Computed values

tetragonal Ru2Ge3 (I4/mmm) by MACE-MPA-0 (machine-learned potential) -> average volume per atom 14.6 Å³ per atom [measured: Ru2Ge3 (Pbcn): volume = 14.68 Å³/atom (diffraction)]
cubic Sr2SnPbO6 (Fm-3m) by DFT (PBE) -> average volume per atom 14.7 Å³ per atom
monoclinic MgZn3O4 (Cm) by SevenNet-l3i5 (machine-learned potential) -> average volume per atom 12.4 Å³ per atom
B1 CdS by DFT (PBEsol) -> average volume per atom 19.6 Å³ per atom [measured: CdS (F-43m): volume = 24.81 Å³/atom (diffraction)]